| formula | symmetry | system | method | remark | result | measured |
|---|---|---|---|---|---|---|
| AlIn2ScO6 | R3, #146 | at 5 GPa | PET-OMat-S (machine-learned potential) | - | volume per atom 11 A^3/atom | - |
| LaMnAsBi | I4/mmm, #139 | - | PBE | - | theoretical density 8.044 g/cm3; mean nearest-neighbor separation 2.871 angstrom; unit-cell parameter a 4.323 angstrom; c 21.11 angstrom; ⟨d⟩ from the La site to its 12 NNs 3.361 angstrom | - |
| Pb4AuPd | I422, #97 | +1.2% biaxial strain in the (001) plane | r2SCAN | - | perpendicular strain ε_⊥ along the (001) normal -1.442 % | - |
| Pt2CoFe | Cmmm, #65 | - | EAM (force field) | - | volume per atom 13 A^3/atom | - |
| NiCo3Si8 | Pm-3m, #221 | -1% uniaxial strain along [110] | PET-OMat-S (machine-learned potential) | - | energy relative to the unstrained structure 0.652 meV per atom; σ (uniaxial, tension positive) -1.685 GPa | - |
| zincblende AlN | - | -0.8% biaxial strain in the (110) plane | PBE+D3(BJ) | - | ⟨ε_∞⟩ 4.560; directionally averaged long-wavelength refractive index 2.135 | unstrained AlN (P63mc): refractive index 2.15 (infrared); unstrained AlN (zinc blende, F-43m): electronic permittivity 4.2 |
| In3Ni | Pm-3m, #221 | - | PET-OMat-S (machine-learned potential) | - | volume per atom 21 A^3/atom | - |
| RbCuVN2 | P-4m2 | - | r2SCAN | - | net magnetic moment μ 0.2 μB per atom | - |
| ZnSn3O4 | P4mm | - | LAK | doubtful: it includes the strain energy of another functional's geometry | enthalpy of formation -1.4 eV/atom | - |
| 4H-SiC | - | +1% uniaxial strain along [0001] | GW (G0W0@PBE) | - | calculated direct gap E_g,dir 4.229 eV | unstrained SiC (3C, F-43m): smallest direct gap 5.8 eV (X5v-X1c critical point transition, assigned with band calculation, reflectivity) |
| Cd2SSe | P-4m2, #115 | - | GW (G0W0@LDA) | - | calculated bandgap energy 1.4 eV | - |
| SiSn | P6_3/mmc, #194 | - | GFN1-xTB (tight binding) | - | C44 20.85 GPa | - |
| AlPO4 | I-4, #82 | -2.25% biaxial strain in the (001) plane | GW (G0W0@PBE) | - | calculated direct gap E_g,dir 9.068 eV | - |
| VTi3Si3Ge | Pm | on the lattice of ZrTi3Si3Ge | LDA | - | N(E) within ~0.2 eV of E_F 0.578 states/eV per atom | - |
| Al6CuNiTi2Co2 | Pmm2, #25 | - | PBE | - | calculated bandgap energy 0.0 eV | - |
| Re2CrO9 | P4/mmm, #123 | - | PBEsol | - | theoretical density 6.128 g/cm3; mean nearest-neighbor separation 1.846 angstrom; unit-cell parameter a 3.720 angstrom; c 11.13 angstrom; ⟨d⟩ from the Cr site to its 6 NNs 1.856 angstrom | - |
| InTi2N | P6_3/mmc, #194 | - | SevenNet-l3i5 (machine-learned potential) | - | volume per atom 15 A^3/atom | - |
| Hf2Si4C3Ge3 | P3m1, #156 | - | LDA | - | N(E) within ~0.4 eV of E_F 0.286 states/eV per atom | - |
| InZr2S3 | P-3m1, #164 | at 0.5 GPa | PBE | - | N(E) within ~0.2 eV of E_F 0.473 states/eV per atom | - |
| CdBr2 | - | nanosheet, -0.75% biaxial strain in its plane | PBE | - | ionization potential 7.2 eV | - |
| NbTaK2O6 | R3m, #160 | - | r2SCAN | doubtful: it includes the strain energy of another functional's geometry | enthalpy of formation -2.8 eV/atom | - |
| SnAlSrH | P3m1, #156 | - | PBEsol | - | lowest Γ-point phonon frequency excluding acoustic modes (imaginary reported as negative) 110.6 1/cm | - |
| L10 NiCu | P4/mmm | - | revPBE | - | avg. Fermi velocity v_F 2.721 10⁵ m/s | - |
| LuYCo4 | F-43m | -1% uniaxial strain along [110] | PBE | - | N(E) within ~0.2 eV of E_F 1.105 states/eV per atom; degree of spin polarisation around E_F -66.00 %; maximum spin magnetic moment on a single atom 1.136 μB; energy relative to the unstrained structure 0.445 meV per atom; σ (uniaxial, tension positive) -0.902 GPa | - |
| CdSiSb2 | P3m1, #156 | on the lattice of CdSiBi2 | LDA | - | N(E) within ~0.2 eV of E_F 0.452 states/eV per atom; avg. Fermi velocity v_F 3.728 10⁵ m/s | - |
| HfSSe | P2/m, #10 | +3% biaxial strain in the (100) plane | MACE-MPA-0+D3(BJ) (machine-learned potential) | - | lowest Γ-point phonon frequency excluding acoustic modes (imaginary reported as negative) 52.90 1/cm | - |
| brucite-type H2NiO2 | - | at 0.5 GPa | rSCAN | - | maximum spin magnetic moment on a single atom 1.659 μB | H2NiO2 (beta, brucite type, P-3m1) at ambient pressure: ordered moment 2 μB (powder, for Ni, neutron diffraction) |
| VNb3Ti2N6 | P3m1, #156 | - | LAK | - | N(E) within ~0.4 eV of E_F 0.478 states/eV per atom | - |
| wurtzite MgTe | - | +2.4% biaxial strain in the (0001) plane, other dimensions held | r2SCAN+D3(BJ) | - | energy relative to the unstrained structure 10.21 meV per atom; average in-plane normal stress (+ tensile, − compressive) 1.990 GPa | - |
| Sc3InAlN5 | Cm | +1.2% biaxial strain in the (100) plane | r2SCAN | - | m_h* (harmonic average over directions) 0.509 m_0; energy relative to the unstrained structure 4.177 meV per atom; average in-plane normal stress (+ tensile, − compressive) 5.236 GPa | - |
| Hg2AsI | R3m, #160 | - | PBEsol | - | theoretical density 7.491 g/cm3; mean nearest-neighbor separation 2.675 angstrom; unit-cell parameter a 4.501 angstrom; mean radius of the first coordination shell around the mercury site 2.584 angstrom | - |
| PbTiCSe | R3m | +1.5% biaxial strain in the (0001) plane | r2SCAN | - | calculated direct gap E_g,dir 0.901 eV | - |